formula	symmetry	expt.	method	average volume per atom [Å³/atom]
CdF2	P42/mnm	CdF2 (Fm-3m): volume 13.03 Å³/atom (diffraction)	r²SCAN	15
Fe4ZnSi3	Im-3m	-	PBEsol	10
SnTh$_{2}$O$_{2}$	I4/mmm	-	r²SCAN	21
ZrNbMn3Zn	P-3m1	-	r²SCAN	16